Calculated properties

formula & symmetry & observed & functional & remark & result \\
\hline
uranium iridium germanide (UIrGe) & Pnma & ordered moment = 0.36 μB (for U) & r2SCAN & - & maximum local magnetic moment 1.94 μ_B; magnetisation μ$_{0M}$ 0.00 T; magnitude of the spin polarisation P at the Fermi energy 0.0 %; E(lowest non-FM order) − E(FM) -48 meV per magnetic atom \\
cesium sodium iron arsenide (CsNa$_{2}$FeAs$_{2}$) & C2/m & - & r2SCAN & - & maximum local magnetic moment 3.59 μ_B; magnetisation μ$_{0M}$ 0.35 T \\
rubidium nickel chromium fluoride (RbNiCrF$_{6}$) & Imma & - & r2SCAN+U & the magnetic order is undecided & maximum local magnetic moment 2.39 μ_B; magnetisation μ$_{0M}$ 0.09 T; E(lowest non-FM order) − E(FM) -6 meV per magnetic atom \\
lithium barium iron selenide (LiBaFeSe$_{3}$) & C2/m & - & HSE06 & - & maximum local magnetic moment 3.66 μ_B; magnetisation μ$_{0M}$ 0.00 T; E(lowest non-FM order) − E(FM) -342 meV per magnetic atom \\
strontium manganese oxide (SrMnO$_{2}$) & P3$_{1}$21 & - & r2SCAN+rVV10 & - & maximum local magnetic moment 3.44 μ_B; magnetisation μ$_{0M}$ 0.00 T; E(lowest non-FM order) − E(FM) -207.6 meV per magnetic atom \\
lithium osmium tungsten oxide (LiOsWO$_{6}$) & Cmmm & - & r2SCAN & - & maximum local magnetic moment 1.12 μ_B; magnetisation μ$_{0M}$ 0.00 T \\
lutetium manganese selenide (Lu$_{2}$Mn$_{3}$Se$_{6}$) & C222 & - & r2SCAN+rVV10 & - & maximum local magnetic moment 4.09 μ_B; magnetisation μ$_{0M}$ 0.21 T; E(lowest non-FM order) − E(FM) -381 meV per magnetic atom \\
manganese iron carbide (MnFe$_{7}$C) & I4mm & - & r2SCAN & - & maximum local magnetic moment 3.05 μ_B; magnetisation μ$_{0M}$ 2.38 T; magnitude of the spin polarisation P at the Fermi energy 43 %; E(lowest non-FM order) − E(FM) 85.9 meV per magnetic atom \\
MnPCl$_{8}$ & I-4 & - & PBE & - & maximum local magnetic moment 3.31 μ_B; magnetisation μ$_{0M}$ 0.11 T; E(lowest non-FM order) − E(FM) 0.0 meV per magnetic atom \\
ThCr2Si2-type BaCo$_{2}$As$_{2}$ & I4/mmm & - & r2SCAN & - & maximum local magnetic moment 1.13 μ_B; magnetisation μ$_{0M}$ 0.00 T; magnitude of the spin polarisation P at the Fermi energy 0.0 %; E(lowest non-FM order) − E(FM) -9.1 meV per magnetic atom \\
intermetallic MnCuAl$_{2}$ & I4/mmm & - & r2SCAN & - & maximum local magnetic moment 3.08 μ_B; magnetisation μ$_{0M}$ 0.00 T; magnitude of the spin polarisation P at the Fermi energy 0.0 %; E(lowest non-FM order) − E(FM) -165 meV per magnetic atom \\
potassium nickel oxide (K$_{3}$Ni$_{2}$O$_{4}$) & Cmcm & - & r2SCAN+rVV10 & the magnetic order is undecided & maximum local magnetic moment 0.35 μ_B; magnetisation μ$_{0M}$ 0.08 T; magnitude of the spin polarisation P at the Fermi energy 100 %; E(lowest non-FM order) − E(FM) 0.0 meV per magnetic atom \\
U$_{2}$BN$_{2}$ & I4/mmm & - & r2SCAN & - & maximum local magnetic moment 1.01 μ_B; magnetisation μ$_{0M}$ 0.00 T; magnitude of the spin polarisation P at the Fermi energy 0.0 %; E(lowest non-FM order) − E(FM) -27.5 meV per magnetic atom \\
CuCrVO5 & C2/c & - & r2SCAN+U & - & maximum local magnetic moment 2.36 μ_B; magnetisation μ$_{0M}$ 0.00 T; E(lowest non-FM order) − E(FM) -4 meV per magnetic atom \\
Li$_{2}$V(PO$_{4}$)F$_{2}$ & Pc & - & r2SCAN+U & the magnetic order is undecided & maximum local magnetic moment 1.52 μ_B; magnetisation μ$_{0M}$ 0.22 T; E(lowest non-FM order) − E(FM) 0.0 meV per magnetic atom \\
V$_{2}$O$_{2}$N & Cc & - & r2SCAN & - & maximum local magnetic moment 1.30 μ_B; magnetisation μ$_{0M}$ 0.71 T; magnitude of the spin polarisation P at the Fermi energy 100 %; E(lowest non-FM order) − E(FM) 15.8 meV per magnetic atom \\
rock-salt EuTe & Fm-3m & ordered moment = 6.94 μB (NaCl type, for Eu, extrapolated to 0 K) & r2SCAN+D3 & - & maximum local magnetic moment 6.89 μ_B; magnetisation μ$_{0M}$ 1.18 T; magnitude of the spin polarisation P at the Fermi energy 100 %; E(lowest non-FM order) − E(FM) 10 meV per magnetic atom \\
EuP2O3N2 & C2 & - & r2SCAN & the magnetic order is undecided & maximum local magnetic moment 6.81 μ_B; magnetisation μ$_{0M}$ 0.81 T; E(lowest non-FM order) − E(FM) 0.0 meV per magnetic atom \\
AgFeOBr$_{2}$ & P2$_{1}$/c & - & r2SCAN+U+rVV10 & - & maximum local magnetic moment 3.68 μ_B; magnetisation μ$_{0M}$ 0.00 T; E(lowest non-FM order) − E(FM) -176 meV per magnetic atom \\
rubidium gadolinium sulfide (RbGdS$_{2}$) & R-3m & - & r2SCAN & - & maximum local magnetic moment 6.97 μ_B; magnetisation μ$_{0M}$ 0.00 T; E(lowest non-FM order) − E(FM) -2 meV per magnetic atom \\
mercury manganese selenide (Hg$_{3}$Mn$_{2}$Se$_{3}$) & P-3m1 & - & r2SCAN+rVV10 & - & maximum local magnetic moment 4.12 μ_B; magnetisation μ$_{0M}$ 0.00 T; magnitude of the spin polarisation P at the Fermi energy 0.0 %; E(lowest non-FM order) − E(FM) -11.2 meV per magnetic atom \\
magnesium nickel manganese oxide (Mg$_{2}$NiMnO$_{4}$) & P4/mmm & - & PBE & - & maximum local magnetic moment 3.86 μ_B; magnetisation μ$_{0M}$ 0.00 T; magnitude of the spin polarisation P at the Fermi energy 0.0 %; E(lowest non-FM order) − E(FM) -65 meV per magnetic atom \\
cobalt niobium oxide (Co$_{2}$NbO$_{6}$) & P4$_{2}$/mnm & - & r2SCAN & - & maximum local magnetic moment 0.33 μ_B; magnetisation μ$_{0M}$ 0.13 T; magnitude of the spin polarisation P at the Fermi energy 100 %; E(lowest non-FM order) − E(FM) 24 meV per magnetic atom \\
chromium hydride (CrH$_{3}$) & Pm-3n & - & PBE & - & maximum local magnetic moment 1.81 μ_B; magnetisation μ$_{0M}$ 1.23 T; magnitude of the spin polarisation P at the Fermi energy 17 %; E(lowest non-FM order) − E(FM) 118 meV per magnetic atom \\